PBE run on ZnSeO4, sheet finished: electron affinity (EA) = 6.20 eV
PBE run on Pb2TiZrO6 (space group Pmm2) (remark: doubtful) finished: hole conductivity effective mass (directional harmonic mean) = 0.580 m0
PBE+D3(BJ) run on BeBrF (space group Ima2, no. 46) finished: average ε∞ = 2.374, directionally averaged long-wavelength refractive index = 1.541
r2SCAN run on GeBi2S4, atomically thin sheet (remark: doubtful) finished: E_vac − E_VBM = 6.29 eV
SevenNet-l3i5 (machine-learned potential) run on IrMn (space group P4/mmm, no. 123), biaxially strained by -1.2% in the (001) plane finished: strain energy per atom = 5.751 meV atom⁻¹, average of the two in-plane principal stresses (tension taken as positive) = -6.294 GPa
PBE run on TaRhS4, atomically thin sheet finished: electron affinity (EA) = 5.46 eV
PBE run on Ba2HfPbO6 (space group P4/mmm, no. 123), biaxially strained by +1% in the (001) plane finished: lattice strain Δd/d0 of the (001) planes = -0.543 %
PET-OMAD-S (machine-learned potential) run on SnAl2 (space group Immm, no. 71), under biaxial strain of +1.6% in the (010) plane, other dimensions fixed finished: strain energy per atom = 4.074 meV atom⁻¹, average of the two in-plane principal stresses (tension taken as positive) = 1.952 GPa
MACE-MPA-0 (machine-learned potential) run on W4MoC5 (space group Cm), -1% uniaxial strain along [010] finished: strain energy per atom = 2.058 meV atom⁻¹, uniaxial stress σ (positive in tension) = -6.432 GPa
r2SCAN run on Pt3Si7 (space group Im-3m) finished: near-Fermi-level density of states (DOS, window half-width ≈ 0.4 eV) = 0.270 states/eV per atom
PBE run on V2Ru3FeGa2 (space group Pn-3m) finished: maximum local spin moment = 0.000 μ_B
PBEsol run on Na6Cl5I (space group Cmmm, no. 65), under biaxial strain of +1.5% in the (001) plane, other dimensions fixed finished: calculated E_gap = 4.38 eV
revPBE run on ordered Ge0.125Si0.875 (space group P-4m2, no. 115), biaxially strained by -1% in the (001) plane finished: atomic volume = 20.8 A^3/atom
PET-OMAD-S (machine-learned potential) run on Li2AgPb (space group F-43m, no. 216) finished: ΔHf = -0.28 eV per atom
PBE run on rhombohedral BaTiO3, under biaxial strain of +3% in the (0001) plane, other dimensions fixed (remark: doubtful: the result may have an error that comes from the set-up or the analysis) finished: hole conductivity effective mass (directional harmonic mean) = 1.501 m0
WC run on CdHgZn3S5 (space group R3m, no. 160) finished: conduction-band effective mass = 0.12 m0
PBEsol run on WMoC (space group I-4m2, no. 119), -0.8% uniaxial deformation along [110] finished: atomic volume = 12.1 A^3/atom
PBEsol run on half-Heusler YPtBi finished: mass density = 11.13 g/cc, average nearest-neighbour interatomic distance = 2.880 Å, lattice constant a = 6.650 Å, average nearest-neighbor distance at the 4-coordinate Y site = 2.880 Å [experimental value: a = 6.652 Å (single crystal, 250 K, single-crystal X-ray diffraction)]
HSE06 run on ordered Sn0.5Ge0.5Te, atomically thin sheet (remark: doubtful) finished: E_vac − E_VBM = 4.05 eV
GLLB-SC run on GaB2P3 (space group Cmc21, no. 36), under biaxial strain of +2.4% in the (100) plane, other dimensions fixed finished: calculated E_gap = 0.46 eV
PET-OMat-S (machine-learned potential) run on TaCo2 (space group I4/mmm, no. 139), external pressure of 9 GPa finished: atomic volume = 12.7 A^3/atom [experimental value: TaCo2 (Fd-3m) at ambient pressure: volume 12.59 Å³/atom (diffraction)]
PBE0 run on Na5CoSO2 (space group P4/mmm, no. 123), biaxially strained by -1% in the (001) plane finished: calculated E_gap = 3.24 eV
PBEsol run on ordered AlAs0.5Sb0.5 (space group P3m1, no. 156) (remark: doubtful: the gap is so narrow that the bands may be inverted) finished: hole conductivity effective mass (directional harmonic mean) = 0.191 m0
PBEsol+D3(BJ) run on BaBiS2F (space group P4/nmm) finished: hole conductivity effective mass (directional harmonic mean) = 0.703 m0